Ti3Ni3PtP4 (Cm); DFT-PBEsol; average electron effective mass 1.94 m0
Mn-Co-Pt-Ni compound Mn2Co3Pt4Ni3 (P2/m, No. 10); MGGAC; N(E) within ~0.4 eV of E_F 0.687 states/eV per atom; DOS spin polarization near E_F -49.88 %; largest on-site spin moment 3.770 μB
Li2MnSiSe4 (I-42m), +2.25% biaxial strain in the (001) plane; DFT-HSE06; largest on-site spin moment 4.529 μB; E_strained − E_unstrained 4.461 meV per atom; average in-plane stress (tensile positive) 1.334 GPa
CdZnGeSe4 (I-4), -1.5% biaxial strain in the (001) plane; DFT-HSE06; theoretical smallest direct gap 1.901 eV; E_strained − E_unstrained 2.922 meV per atom; average in-plane stress (tensile positive) -1.208 GPa
Li2CaMgI6 (lithium calcium magnesium iodide) (R3, No. 146); DFT-r2SCAN; polycrystalline shear modulus in the Voigt-Reuss-Hill approximation 10.91 GPa; modulus of elasticity (Hill average) 28.01 GPa; elastic stiffness c11 34.99 GPa; elastic stiffness c12 13.73 GPa; elastic stiffness c13 14.60 GPa
NbWMoSe6 (niobium tungsten molybdenum selenide) (P3m1, No. 156), on the lattice of NbWMoS6; rev-vdW-DF2; N(E) within ~0.2 eV of E_F 0.333 states/eV per atom
Ta-Os compound Ta4Os (I4/m, No. 87); DFT-r2SCAN; average volume per atom 17.1 Å^3/atom
SeO3 (P-421c, No. 114), at 4 GPa; evGW0@r2SCAN; theoretical smallest direct gap 5.562 eV
AuCd-type NbPt; DFT-PBEsol; enthalpy of formation -0.67 eV atom⁻¹
Pt3BiSb2 (platinum bismuth antimonide) (Cmcm, No. 63); SOGGA11; enthalpy of formation -0.44 eV atom⁻¹
cubic K2TeBr6 (Fm-3m), -1% uniaxial strain along [001]; MGGAC; theoretical E_gap 2.49 eV [observed: unstrained K2TeBr6 (P21/c): optical gap 2.17 eV (optical)]
Sr6In2O (strontium indium oxide) (Fm-3m, No. 225), -1% uniaxial strain along [111]; DFT-r2SCAN; average volume per atom 33.6 Å^3/atom
Sn2ZrSeTe5 (P3m1); HSE12s; theoretical E_gap 0.00 eV
KGaSnS4 (I-4); SevenNet-l3i5 (machine-learned potential); elastic stiffness c44 8.42 GPa; polycrystalline Poisson's ratio ν (Hill average) 0.301; longitudinal wave speed c_L in a polycrystal 3.214 km/s; v_t (polycrystal) 1.715 km/s; Debye temperature from elastic wave velocities 183.7 K
Sc-Fe-Co compound Sc2FeCo3 (R-3m, No. 166); DFT-PBEsol; lowest optical phonon frequency at Γ (imaginary shown as negative) 165.9 cm^-1
CdCN2 (R-3m, No. 166), +2.4% shear strain between [11-20] and [0001]; DFT-r2SCAN; theoretical smallest direct gap 2.772 eV
Ca-Hf-Nb-Ir compound Ca2HfNb3Ir4 (C222, No. 21); MGGAC; N(E) within ~0.2 eV of E_F 0.370 states/eV per atom
Cr6O (P-31m); DFT-PBEsol (remark: without LO-TO splitting); ω_max(Γ) 585 cm^-1
MgSnZnSe3 (P3m1); DFT-HSE06 (remark: doubtful); theoretical E_gap 0.24 eV
beta-InSe, +1% uniaxial strain along [0001]; SCAN; theoretical E_gap 0.81 eV [observed: unstrained InSe (P63/mmc): band gap 1.28 eV]
ErZrBi (P4/nmm); DFT-HSE06; DOS spin polarization near E_F -81.68 %; largest on-site spin moment 2.213 μB
ZrMo2S8 (zirconium molybdenum sulfide) (P-3m1, No. 164); r2SCAN+D3(BJ); average electron effective mass 0.72 m0
CsPF4 (C2, No. 5); DFT (LDA); enthalpy of formation -2.71 eV atom⁻¹
Ni2Ge (nickel germanide) (P4/nmm, No. 129), +2% biaxial strain in the (001) plane; LAK; N(E) within ~0.2 eV of E_F 0.275 states/eV per atom
C26H16O2 (P21/c, No. 14), +1% biaxial strain in the (010) plane; rev-vdW-DF2; theoretical E_gap 1.85 eV
Y-Pd-Mg compound Y3Pd2Mg (P4/mmm, No. 123); r2SCAN+rVV10; theoretical E_gap 0.00 eV
FeIr4In3 (P4/mmm), +2.4% biaxial strain in the (001) plane; DFT-PBEsol; N(E) within ~0.2 eV of E_F 0.479 states/eV per atom; DOS spin polarization near E_F -34.80 %; largest on-site spin moment 3.208 μB; orbital part of the moment on the most strongly magnetic element 0.092 μB; E_strained − E_unstrained 8.409 meV per atom; average in-plane stress (tensile positive) 2.695 GPa
Mo2SnC (molybdenum tin carbide) (R3m, No. 160); DFT-r2SCAN; theoretical E_gap 0.00 eV
ZrNbAg12Sb2 (zirconium niobium silver antimonide) (I4/mmm, No. 139), on the lattice of ZrNbPd12Sb2; DFT-r2SCAN; elastic stiffness c33 261.5 GPa; elastic stiffness c44 75.99 GPa; polycrystalline Poisson's ratio ν (Hill average) 0.421
BaSiN2 (I-42d, No. 122); SCAN+rVV10; average volume per atom 14.3 Å^3/atom [observed: BaSiN2 (Cmce): volume 15.09 Å³/atom (150 K, diffraction)]
W-Nb-Mo compound W4NbMo5 (P4/mmm, No. 123); TPSS (remark: doubtful); N(E) within ~0.2 eV of E_F 0.604 states/eV per atom
C3H12AlN (R3m, No. 160), at 3 GPa; rVV10 (remark: doubtful); reciprocal of the direction-averaged inverse hole effective mass 2.160 m0